Formula	Symmetry	System	measured	Method	Remark	Result
Rb4AuBr2Cl	P2/m	-	-	DFT (PBEsol)	-	G_H 6.73 GPa; modulus of elasticity (Hill average) 17.33 GPa; Poisson's ratio (Hill) 0.288; polycrystalline longitudinal sound velocity 2.402 km/s; transverse wave speed c_T in a polycrystalline solid 1.311 km/s
SiC	I2_12_12_1	-	SiC (R3m): volume = 10.33 Å³/atom (diffraction)	DFT (PBEsol)	-	cell volume per atom 11 Å^3/atom
Ta2MnVPt4	Cmmm	-	-	OFR2	doubtful: it includes the strain energy of another functional's geometry	formation energy -0.6 eV atom⁻¹
SrCaAuGa	R3m	-	-	HISS+SOC	-	density of states within about 0.2 eV of the Fermi energy 0.539 states/eV per atom; mean magnitude of the group velocity on the Fermi surface 5.398 10⁵ m/s
Cs2Mg2SnTe4	C2/m	-	-	MS0	-	cell volume per atom 39 Å^3/atom
CaB2SiS6	P1	-	-	MACE-MPA-0 (machine-learned potential)	-	G_H 24.03 GPa; modulus of elasticity (Hill average) 59.14 GPa; Poisson's ratio (Hill) 0.231; polycrystalline longitudinal sound velocity 5.218 km/s; transverse wave speed c_T in a polycrystalline solid 3.088 km/s; Debye temperature from elastic wave velocities 384.4 K
La3PdAl3Si2	P-62m	-	-	PET-OMat-S (machine-learned potential)	-	second-order elastic constant C44 65.39 GPa; Poisson's ratio (Hill) 0.263; polycrystalline longitudinal sound velocity 4.863 km/s; transverse wave speed c_T in a polycrystalline solid 2.759 km/s; Debye temperature from elastic wave velocities 324.9 K
BaCoF6	R-3m	-	-	PET-OMat-S (machine-learned potential)	-	cell volume per atom 14 Å^3/atom
CsBaSbBr6	P312	-	-	DSH	-	theoretical direct gap E_g,dir 5.343 eV
Ta2NbAu	P4/mmm	-	-	HSE06 hybrid DFT	-	cell volume per atom 18 Å^3/atom
Pb3HgSn2Te6	Amm2	-	-	r2SCAN meta-GGA	-	formation energy -0.3 eV atom⁻¹
La5YAu4Cd2	I4mm	on the lattice of La5YAu4Zn2	-	HSE06 hybrid DFT	-	density of states within about 0.4 eV of the Fermi energy 0.683 states/eV per atom
Cu2ZrS3	C2/m	-	-	DFT (PBEsol)	-	G_H 23.94 GPa; modulus of elasticity (Hill average) 63.52 GPa; Poisson's ratio (Hill) 0.326; polycrystalline longitudinal sound velocity 4.389 km/s; transverse wave speed c_T in a polycrystalline solid 2.228 km/s; Debye temperature from elastic wave velocities 283.4 K
TiV2Mo	Fm-3m	-	-	WC	-	density of states within about 0.2 eV of the Fermi energy 1.763 states/eV per atom; mean magnitude of the group velocity on the Fermi surface 3.611 10⁵ m/s
Ru3Si	P4/mmm	-	-	r2SCAN meta-GGA	-	resistivity–mean free path product in the basal plane 7.467 10⁻¹⁶ Ω m²; ρλ along the c-axis 11.72 10⁻¹⁶ Ω m²
Ba2MgCaSe4	P2/m	-	-	r2SCAN meta-GGA	-	formation energy -2.0 eV atom⁻¹
NbW4Mo	C2/m	+3% uniaxial strain along [010]	-	HSE06 hybrid DFT	-	density of states within about 0.2 eV of the Fermi energy 0.282 states/eV per atom; strain energy 14.83 meV per atom; axial stress under uniaxial loading (tensile positive) 9.593 GPa
MnInAl	P4_2/mmc	-	-	HSE12s	not the ground state; doubtful	wavenumber of the lowest-lying optical phonon at the Brillouin zone centre (negative if imaginary) -35.32 cm-1
Mn6Zn2CN	Fm-3m	-	-	DFT (PBEsol)	doubtful: two programs disagree under PBEsol	magnetization M 0.9 μB per atom
rhombohedral MoB2	-	at 5 GPa	-	DFT (PBEsol)	-	density of states within about 0.2 eV of the Fermi energy 0.303 states/eV per atom
Zn3BiI3	Pm	-	-	r2SCAN meta-GGA	-	D_calc 5.229 g/cm3; average nearest-neighbor distance 2.668 angstrom; lattice constant a 7.301 angstrom; lattice constant b 4.482 angstrom; length of lattice vector c 7.627 angstrom; lattice parameter β (conventional cell) 90.75 deg
In2GaAlN4	Pm	-	-	TASK	-	theoretical energy gap 1.5 eV
Mg2ScZrAu2In2	P-4m2	-	-	vdW-DF3-opt2	-	theoretical energy gap 0.0 eV
NiTe	R-3m	+2% uniaxial strain along [1-100]	-	HSE12s+SOC	-	theoretical energy gap 0.0 eV
Sc2HfInC	P4/mmm	-	-	PET-OMAD-S (machine-learned potential)	-	second-order elastic constant C44 76.03 GPa; Poisson's ratio (Hill) 0.198; polycrystalline longitudinal sound velocity 5.569 km/s; transverse wave speed c_T in a polycrystalline solid 3.417 km/s; Debye temperature from elastic wave velocities 428.2 K
Ti4Ru3Al	P4/mmm	-	-	DFT (PBEsol)	-	electron-phonon resistivity at 300 K 59 μΩ·cm
Li2GeF6	P-31m	-	Li2GeF6 (P321): volume = 10.48 Å³/atom (diffraction)	revTPSS	-	cell volume per atom 10 Å^3/atom
Ti2Fe3P2	R3m	-	-	DFT (PBEsol)	-	second-order elastic constant C13 155.8 GPa; second-order elastic constant C33 376.4 GPa; second-order elastic constant C44 116.9 GPa; Poisson's ratio (Hill) 0.282; polycrystalline longitudinal sound velocity 7.725 km/s; transverse wave speed c_T in a polycrystalline solid 4.259 km/s
Cu2Ga3	P-3m1	+2.25% uniaxial strain along [0001], other dimensions held	-	r2SCAN meta-GGA	-	average nearest-neighbor distance 2.506 angstrom; shortest Cu–X distance (X in the first shell) 2.503 angstrom; distance from Cu to its farthest first-shell neighbor 2.839 angstrom
ordered Sn0.2Ge0.8Se0.8Te0.2	R3m	+0.75% biaxial strain in the (0001) plane	-	DFT-LDA	-	cell volume per atom 23 Å^3/atom
NaGaH4	Cmcm	-	a = 7.024, b = 6.458, c = 7.046 Å (diffraction, on the paper's own axes)	r2SCAN meta-GGA	-	lattice constant a 6.985 angstrom; lattice constant b 6.337 angstrom; length of lattice vector c 7.043 angstrom; D_calc 2.061 g/cm3; average nearest-neighbor distance 1.697 angstrom
LaScPt2Zn	I-4m2	-	-	DFT (PBEsol)	-	wavenumber of the lowest-lying optical phonon at the Brillouin zone centre (negative if imaginary) 71.69 cm-1; ρ_ab (phonon-limited, 300 K) 48.67 μΩ·cm; ρ_c (phonon-limited, 300 K) 63.73 μΩ·cm; λ 0.616; electron mean free path at room temperature 3.137 nm